First-principles data

We ran PBEsol on CoRh2SeS3 in R-3m and found that its average volume per atom is 16.0 Å³ per atom.
We ran PBEsol on Ce2Pt5RhB2 in I4/mmm, tetragonal and found that its average volume per atom is 16.0 Å³ per atom.
We ran OFR2 on Ba2ScTiO6 in Fm-3m, cubic (remark: doubtful) and found that its average volume per atom is 13.4 Å³ per atom.
When V5Cr4 in I4/mmm, tetragonal is calculated with PBEsol, the average volume per atom is 12.0 Å³ per atom.
When Y2Au2Bi in P4/mbm, tetragonal is calculated with PET-OMat-S (machine-learned potential), the average volume per atom is 24.8 Å³ per atom.
We ran PBEsol on V2CGe MAX phase and found that its average volume per atom is 11.5 Å³ per atom.
When MoPd3 in R-3m, rhombohedral is calculated with r2SCAN, the average volume per atom is 15.0 Å³ per atom.
When RbTbS2 in R-3m is calculated with PBEsol, the average volume per atom is 26.6 Å³ per atom. In the lab, it shows a volume of 27.48 Å³/atom (293 K, diffraction).
When BaSrGe4Sb4 in P2/m, monoclinic is calculated with PBEsol, the average volume per atom is 28.3 Å³ per atom.
We ran r2SCAN on ScTi2Co3 in P4/mmm, tetragonal and found that its average volume per atom is 14.1 Å³ per atom.
We ran PBEsol on MgCd7Si4 in P-43m and found that its average volume per atom is 21.3 Å³ per atom.
When TaRuCu2 in I4/mmm, tetragonal is calculated with r²SCAN+SOC, the average volume per atom is 13.5 Å³ per atom.
When MgHg3O2S2 in C2, monoclinic is calculated with r2SCAN, the average volume per atom is 20.1 Å³ per atom.
We ran MACE-MPA-0 (machine-learned potential) on Pb3Zn2S5 in C2/m, monoclinic and found that its average volume per atom is 25.8 Å³ per atom.
We ran PBEsol on Au4Cu3Ga in Fmmm, orthorhombic and found that its average volume per atom is 14.6 Å³ per atom.
We ran MACE-MPA-0 (machine-learned potential) on cristobalite-type GeO2 in P41212, tetragonal and found that its average volume per atom is 16.1 Å³ per atom. When GeO2 (P42/mnm) is measured, the volume is 9.20 Å³/atom (diffraction).
We ran r²SCAN+rVV10 on Sr4AgAu3Bi4 in P-43m, cubic and found that its average volume per atom is 29.8 Å³ per atom.
We ran SevenNet-l3i5 (machine-learned potential) on Cs2PbGe2Te4 in C2/m and found that its average volume per atom is 38.6 Å³ per atom.
When Ba2Sr2Pd2Au in R3m, rhombohedral is calculated with PBEsol, the average volume per atom is 31.0 Å³ per atom.
When Nb3VMo2Si4 in Amm2, orthorhombic is calculated with PET-MAD-S 1.6 (machine-learned potential), the average volume per atom is 14.9 Å³ per atom.
When Hf2Ru in P4/mmm, tetragonal is calculated with r2SCAN, the average volume per atom is 18.6 Å³ per atom.
We ran r2SCAN on In2GaAsSb2 in F222 and found that its average volume per atom is 24.6 Å³ per atom.
We ran PET-OMAD-S (machine-learned potential) on InGaAl4Sb4As2 in Cm, monoclinic and found that its average volume per atom is 27.7 Å³ per atom.
When AgPt3Au4Al8 in P1, triclinic is calculated with HSE06, the average volume per atom is 16.6 Å³ per atom.
We ran BEEF-vdW on VNi4Al in C2/m, monoclinic and found that its average volume per atom is 11.7 Å³ per atom.
When AgHg2InSeS3 in Cm, monoclinic is calculated with PBEsol, the average volume per atom is 25.5 Å³ per atom.
We ran HSE06 on high-temperature hexagonal BaAl2O4 and found that its average volume per atom is 14.9 Å³ per atom. Experiment gives it a volume of 14.88 Å³/atom (diffraction).
We ran PBEsol on La2Pt2Mg in P4/mbm, tetragonal and found that its average volume per atom is 23.9 Å³ per atom.
We ran HSE06 on LuAgTe2 in P-3m1, trigonal and found that its average volume per atom is 28.2 Å³ per atom.
We ran r2SCAN on La4Pt2AuPb in Pmm2 and found that its average volume per atom is 28.0 Å³ per atom.
We ran PET-OMat-S (machine-learned potential) on Ti3MnPd4 in P4/mmm and found that its average volume per atom is 15.1 Å³ per atom.
When CuAg3 in P63/mmc is calculated with PBEsol, the average volume per atom is 15.4 Å³ per atom.